First-principles data

DFT-PBEsol run on NaLaIn2I6 (R3), -4.5% uniaxial strain along [0001] finished: V/N = 42 Å³/atom
DFT-r2SCAN run on ordered LaNiSn0.5Si0.5As (P4mm), +0.5% biaxial strain parallel to (001) finished: V/N = 22 Å³/atom
DFT-HSE06 run on LuAlB2O6 (R-3), +2.4% biaxial strain parallel to (0001) finished: V/N = 10 Å³/atom
DFT-HSE06 run on RuNb3C2N2 (P3m1) finished: V/N = 11 Å³/atom
rVV10 run on C6H22Br4N2Sn (P-1), under an applied pressure of 4 GPa finished: V/N = 10 Å³/atom
DFT-PBEsol run on HfZrB (P2_1/m), P21/m chemical order, 54% hetero-pairs finished: V/N = 16 Å³/atom
BEEF-vdW run on ordered Ge0.5Si0.5O2 (I4_1md), -1.5% biaxial strain parallel to (001) finished: V/N = 9 Å³/atom
DFT-PBEsol run on Sr3NiNb2O9 (P-3m1) finished: V/N = 12 Å³/atom
r2SCAN+D4 run on CO2 (Pbcn), under an applied pressure of 2 GPa finished: V/N = 12 Å³/atom; vs expt.: CO2 (Pa-3) at ambient pressure: volume = 14.82 Å³/atom (150 K, diffraction)
DFT-r2SCAN run on CoAg8 (I4/mmm) finished: V/N = 17 Å³/atom
DFT-PBEsol run on InBi (P-6m2) finished: V/N = 29 Å³/atom; vs expt.: InBi (P4/nmm): volume = 29.88 Å³/atom (diffraction)
OFR2 run on Mg7Ga (P-6m2) finished: V/N = 21 Å³/atom
DFT-r2SCAN run on Cd3SeTe2 (I4/mmm), under an applied pressure of 3 GPa finished: V/N = 25 Å³/atom
SevenNet-0 (machine-learned potential) run on RhNiCu2Al4 (Imm2) (remark: doubtful: it relaxed to a cell whose proportions differ from the given one's by over 8%) finished: V/N = 13 Å³/atom
PET-MAD-S 1.6+D3(BJ) (machine-learned potential) run on ordered InAl0.5Ga0.5Se3 (R3m), [11-20] axis strained uniaxially by +1.5% finished: V/N = 25 Å³/atom
PET-OMAD-S (machine-learned potential) run on ordered HgS0.5Te0.5 (R3m) finished: V/N = 30 Å³/atom
DFT-PBEsol run on AuSn2Sb3 (Cc) finished: V/N = 33 Å³/atom
EAM (force field) run on Ag8Ni (I4/mmm) finished: V/N = 17 Å³/atom
DFT-HSE06 run on TiSi (Cmmm), [001] axis strained uniaxially by +1% finished: V/N = 14 Å³/atom
bond-order (force field) run on ordered Cd0.5Zn0.5Te (Fdd2) finished: V/N = 31 Å³/atom
MEAM (force field) run on CrMn3Ni2 (Amm2), at 4 GPa finished: V/N = 12 Å³/atom
DFT-PBEsol run on InSc4N5 (I4/m), -0.75% biaxial strain in the (001) plane finished: V/N = 11 Å³/atom
DFT-HSE06 run on In2Ga3AlAs6 (C222), +1.5% biaxial strain parallel to (001) finished: V/N = 25 Å³/atom
WC run on Mg2AlVO6 (R3) finished: V/N = 10 Å³/atom
DFT-PBEsol run on Hf2Rh (I4/mmm) finished: V/N = 18 Å³/atom
DFT-r2SCAN run on C14 TaCo2 (P63/mmc), -1% biaxial strain in the (0001) plane finished: V/N = 12 Å³/atom; vs expt.: unstrained TaCo2 (Fd-3m): volume = 12.59 Å³/atom (diffraction)
DFT-HSE06 run on Pd3S (Cmcm), [100] axis strained uniaxially by +1.5% finished: V/N = 16 Å³/atom
WC run on SrSnO3 (R-3) finished: V/N = 15 Å³/atom; vs expt.: SrSnO3 (Pnma): volume = 13.13 Å³/atom (diffraction)
DFT-r2SCAN run on TaWMo3 (Cm), -1.2% biaxial strain parallel to (001) finished: V/N = 16 Å³/atom
DFT-PBEsol run on Mo2Hf2C3 (R3m) finished: V/N = 12 Å³/atom
DFT-PBEsol run on Hf2Ti3CN4 (I4mm), -1% biaxial strain parallel to (110) finished: V/N = 10 Å³/atom
SOGGA run on ordered Cd0.4Hg0.6S (R3m), [1-100] axis strained uniaxially by +1.2% finished: V/N = 25 Å³/atom